Compound & Space group & lab value & Functional & Result \\
\hline
Li$_4$Be$_3$O$_5$ & Imm2 & - & hybrid DFT (HSE06) & theoretical direct band gap 7.71 eV \\
Mn2VTe5 & Pbca & - & r2SCAN+rVV10 & theoretical direct band gap 0.69 eV \\
Zn$_2$WO$_5$ & Cmcm & - & DFT (r2SCAN) & theoretical direct band gap 2.85 eV \\
NiGaSbS$_4$ & P3m1 & - & r2SCAN+rVV10 & theoretical direct band gap 0.87 eV \\
CoSnNbO$_6$ & P321 & - & r2SCAN+U+rVV10 & theoretical direct band gap 2.28 eV \\
In$_2$GeSe$_2$ & R3m & - & DFT (r2SCAN) & theoretical direct band gap 0.77 eV \\
LiY$_2$O$_2$N & R3m & - & hybrid DFT (HSE06) & theoretical direct band gap 4.03 eV; theoretical SOC-corrected band gap 3.58 eV \\
ordered Na$_{0.5}$Li$_{0.5}$LuN$_4$O$_{12}$ & P1 & - & hybrid DFT (HSE06) & theoretical direct band gap 5.39 eV; calculated density 2.40 g/cc; ΔE vs. competing phases -1 meV per atom \\
Bi$_4$PoTe$_4$Se & Pm & - & rev-vdW-DF2 & theoretical direct band gap 0.17 eV \\
Ta$_2$ON$_2$ & Cmc2$_1$ & - & r2SCAN+rVV10 & theoretical direct band gap 0.47 eV \\
Rb$_2$CuVO$_4$ & P2$_1$/c & - & DFT (r2SCAN) & theoretical direct band gap 2.26 eV \\
Ba$_2$ZrPoO$_6$ & Fm$\bar{3}$m & - & hybrid DFT (HSE06) & theoretical direct band gap 3.99 eV \\
ZnIn$_2$P$_2$Te & P$\bar{3}$m1 & - & hybrid DFT (HSE06) & theoretical direct band gap 0.71 eV \\
CoBr$_2$ & Pna2$_1$ & CoBr2 (P-3m1): band gap 3.0 eV (film, 1 layer, scanning tunnelling spectroscopy) & hybrid DFT (HSE06) & theoretical direct band gap 3.89 eV \\
MgAlGeN$_3$ & Pna2$_1$ & - & DFT (r2SCAN) & theoretical direct band gap 3.70 eV \\
Ti2Ru2Si & P63/mmc & - & DFT (r2SCAN) & theoretical direct band gap 0.53 eV \\